Simulation summary

| Crystal | Symmetry | Case | measured | Method | Remark | Calculated minimum direct band gap [eV] |
|---|---|---|---|---|---|---|
| NaBiS2 | R-3m | (11-20) surface, 4.0 Å film | NaBiS2 (alloy, Fm-3m): band gap = 1.4 eV (nanostructure, optical absorption) | WC | - | 2.532 |
| chalcopyrite ZnGeP2 | I-42d | (110) surface, 5.8 Å film | bulk ZnGeP2 (chalcopyrite, I-42d): smallest direct gap = 2.37 eV (298 K) | PBE0@PBE | - | 1.525 |
| ordered In0.5Ga0.5Se | P-3m1, no. 164 | 2D sheet, 3 layers | - | PBEsol+D3(BJ) | - | 0.848 |
| ScSbSeTe2 | R3m | sheet, 2 layers | - | optB88-vdW | doubtful: the gap is so narrow that the bands may be crossed or inverted | 0.119 |
| ordered Ge0.5Si0.5O2 | C222_1, no. 20 | (110) surface plane, 15.2 Å film | - | PBE | - | 4.144 |
| InGaAl2P4 | P3m1 | (11-20) surface, 3.9 Å film | - | HSE06@PBE | - | 2.909 |
| MgZnSe2 | - | (11-20) film, about 10 Å thick, with Te for the outermost Se | - | revPBE+D3(BJ) | - | 2.402 |
| Pt1 S4 Sn1 | C2/m, no. 12 | - | - | LDA | - | 1.142 |
| Al3 As2 P1 | I-4m2, no. 119 | - | - | HSE06@PBE | - | 2.524 |
| alpha-SnS | Pnma | (010) surface, 8.1 Å film | bulk SnS (alpha-SnS, orthorhombic Pnma): smallest direct gap = 1.39 eV (single crystal, 27 K, spectroscopic ellipsometry) | HSE06@PBE | - | 1.747 |
| CuPt-ordered GaP0.5As0.5 | - | - | GaP0.5As0.5 (alloy, F-43m): smallest direct gap = 2.04 eV (polycrystal, 1e+17 carriers per cm³, 300 K, electroreflectance) | LDA | - | 1.027 |
| O5 Ta2 | Cmmm, no. 65 | (010) surface plane, 6.5 Å film | bulk O5 Ta2 (Amm2): band gap = 4.0 eV (powder, diffuse reflectance) | PBE0@PBE | - | 5.507 |